| formula | space group | functional | volume [Å³/atom] | measured |
|---|---|---|---|---|
| L21 MnRu$_2$Si | - | MS2 | 12.6 | - |
| monticellite (CaMgSiO4) | Pnma | SCAN | 12.0 | volume = 12.24 Å³/atom (diffraction) |
| olivine magnesium orthosilicate | - | rev-vdW-DF2 | 10.5 | volume = 10.36 Å³/atom (295 K, diffraction) |
| α-aluminium oxide | - | HSE06+D3 | 8.3 | volume = 8.50 Å³/atom (diffraction) |
| tetragonal Mo5Si3 | I4/mcm | DFT (LDA) | 13.8 | volume = 14.17 Å³/atom (diffraction) |
| full-Heusler VRu$_2$Si | - | PBE0 | 12.8 | - |
| W18O49 | P2/m | r²SCAN0 | 12.9 | volume = 13.13 Å³/atom (diffraction) |
| chalcopyrite copper gallium disulfide | - | vdW-DF2 | 20.9 | volume = 18.72 Å³/atom (diffraction) |
| KYbW | C2/c, monoclinic | r²SCAN+D3 | 12.8 | - |
| FeB-type hafnium monosilicide | Pnma, orthorhombic | OFR2 | 16.8 | volume = 16.97 Å³/atom (diffraction) |
| InCdCsTe$_3$ | C2/c, monoclinic | revPBE | 44.8 | volume = 39.58 Å³/atom (293 K, diffraction) |
| uvarovite (Cr$_2$Ca$_3$Si$_3$O$_{12}$) | - | optB88-vdW | 10.9 | volume = 10.79 Å³/atom (diffraction) |
| bismuth zinc oxyborate | Pba2, orthorhombic | HSE06+D3 | 11.9 | volume = 12.13 Å³/atom (293 K, diffraction) |
| manganese germanium diphosphide | I$\bar{4}$2d, tetragonal | PBE0 | 21.1 | - |
| phosphorus pentaselenide | P2$_1$/c, monoclinic | vdW-DF-cx | 24.8 | volume = 26.97 Å³/atom (295 K, diffraction) |
| thallium gallium telluride | I4/mcm, tetragonal | HSEsol | 29.9 | volume = 30.48 Å³/atom (diffraction) |